Simulation summary

At the PBEsol level, AcSBr (P4/nmm) (+2.4% [001] uniaxial strain) shows a static permittivity of 12.7.
At the PBEsol+U level, ZnTe (sheared by +3% between the [001] and [110] axes) (remark: without LO-TO splitting) shows a top optical phonon of 184 cm-1. When unstrained ZnTe (zinc blende, F-43m) is measured, the highest zone-centre phonon is 177 cm⁻¹ (single crystal, 300 K, off-resonance Raman).
At the PBE0 level, SrCa₂P₂ (P3̄m1) shows a theoretical band gap of 3.01 eV.
At the PBEsol level, AlIn₃SbAs₃ (Pm) shows a bulk modulus of 54 GPa.
According to PBEsol, InAl₂P₃ (Imm2) has a volume of 21.9 Å³/atom.
According to GW (G₀W₀@r2SCAN), Au₃SiF₇ (Cm) has a theoretical band gap of 2.89 eV.
At the rVV10 level, NbSn₃S₈ (P3̄m1) shows a volume of 23.2 Å³/atom.
At the r2SCAN level, wurtzite ZnSe (P63mc) (+2% biaxial strain in the (11-20) plane) shows a lattice constant a of 4.044 Å, a lattice constant c of 6.705 Å, a density of 5.138 g/cm³, a mean distance to the nearest neighbour of 2.466 Å, a shortest distance from Se to its first shell of neighbours of 2.466 Å and a longest distance from Se to its first shell of neighbours of 2.490 Å. Experiment gives unstrained ZnSe (wurtzite, P63mc) a = 3.98, c = 6.53 Å and a density of 5.26 g/cm³ (300 K).
According to PBEsol, Hf₂Ti₂O (P4/mmm) (-1% [110] uniaxial strain) has a lowest optical phonon at the zone centre (negative if imaginary) of 125.0 cm⁻¹.
At the HSE06+D3 level, AgNCO (Cmcm) (+1% biaxial strain in the (100) plane) (remark: doubtful: it relaxed to a cell whose proportions differ from the given one's by over 8%) shows a theoretical band gap of 3.52 eV. In experiments on unstrained AgNCO (Cmcm), the optical gap is 4.0 eV (optical).
According to sX-LDA, Ruddlesden-Popper Ba2SnO4 (I4/mmm) has a theoretical smallest direct gap of 4.466 eV.
According to r2SCAN+D3(BJ), In3Ga5Se5S3 (P3m1) (+1.5% biaxial strain in the (0001) plane) has a lowest optical phonon at the zone centre (negative if imaginary) of 13.15 cm⁻¹.